Formula  Space group  lab value  Theory  Remark  Energy of formation [eV/atom]
monoclinic K₂P₄S₇  C2/c, No. 15  -  PBEsol  -  -0.46
TaWGeSi3  Amm2  -  PBEsol  -  -0.38
LaPbAlHfO6  F-43m  -  PBE  -  -2.88
trigonal intermetallic TiCu  P3m1, No. 156  TiCu (P4/nmm): formation enthalpy -22.25 kJ/mol, or -0.1153 eV/atom (calorimetry)  PBEsol  -  0.09
hexagonal tin zinc sulfide (SnZnS₂)  P6̄m2, No. 187  -  rev-vdW-DF2  -  -0.52
tetragonal intermetallic HfNi₁₂Al₃  P4/mmm, No. 123  -  PBE  -  -0.46
PbZnI4  P3m1  -  PBEsol+D3  -  -0.95
hexagonal ordered Mo₀.₅W₀.₅Se₂  P6̄m2, No. 187  -  PET-MAD-S 1.6 (machine-learned potential)  doubtful: it includes the strain energy of another functional's geometry  -0.66
rhombohedral MgAl₂O₄ (magnesium aluminate)  R3m, No. 160  MgAl2O4 (spinel, Fd-3m): formation enthalpy -2303.6 kJ/mol (298 K)  LDA  doubtful: it includes the strain energy of another functional's geometry  -3.28
trigonal GeSb₄Se₄  P3̄m1, No. 164  -  PET-OMat-S (machine-learned potential)  doubtful: it includes the strain energy of another functional's geometry  -0.16
cubic ordered GaP₀.₅As₀.₅  F4̄3m, No. 216  -  PBE  doubtful: it includes the strain energy of another functional's geometry  -0.34
rhombohedral aluminum vanadium oxide (AlV₃O₆)  R3, No. 146  -  PBE  -  -2.42